LiInO2 (R-3m) by optPBE-vdW (remark: doubtful) -> hole conductivity effective mass (directional harmonic mean) 1.889 m0
Cu3PS4 (I-42m) by r²SCAN -> heat of formation -0.38 eV/atom
Ni2Rh2Al5Si3 (Fmm2) by PET-OMat-S (machine-learned potential) -> heat of formation -0.55 eV/atom
monoclinic C2I4 (P2_1/c, no. 14), pressure: 2 GPa by vdW-DF-C09 -> theoretical minimum direct band gap 2.352 eV
monoclinic Ta8Nb2Pd (C2/m, no. 12) by r²SCAN -> smallest first-neighbour distance of niobium 2.836 angstrom, maximum distance from Nb to its first-shell neighbors 2.849 angstrom
tetragonal ordered GaP0.75As0.25 (I-42m, no. 121) by LDA -> heat of formation -0.37 eV/atom
trigonal ordered In0.625Ga0.375Se (P3m1, no. 156) by PBEsol+D3(BJ) -> effective mass of electrons 0.09 m0
triclinic C10H6Se2 (P-1, no. 2), biaxial ε_∥ = -1%, (001) plane by PET-OMat-S+D3(BJ) (machine-learned potential) -> volume 11.5 Å^3/atom; vs experiment: unstrained C10H6Se2 (P-1): volume 12.25 Å³/atom (298 K, diffraction)
rhombohedral LuBiC3N6 (R3, no. 146), biaxial ε_∥ = +2%, (0001) plane by HLE16 -> theoretical bandgap energy 3.48 eV
orthorhombic NiAl3 (Pmmm, no. 47), biaxial ε_∥ = -2.4%, (010) plane by GGA-PBEsol -> mean density of states in a window of roughly ±0.2 eV centred on E_F 0.409 states/eV per atom, Fermi velocity averaged over the Fermi surface 7.277 10⁵ m/s, energy relative to the unstrained structure 11.06 meV atom⁻¹, ⟨σ_∥⟩ (tension positive) -5.487 GPa
C2H4N4 (P21/c), at 1 GPa by LDA -> effective mass of electrons 1.41 m0
monoclinic MgAgAlSe3 (Cm, no. 8), uniaxial [010] strain of -3% by r2SCANh -> theoretical minimum direct band gap 1.997 eV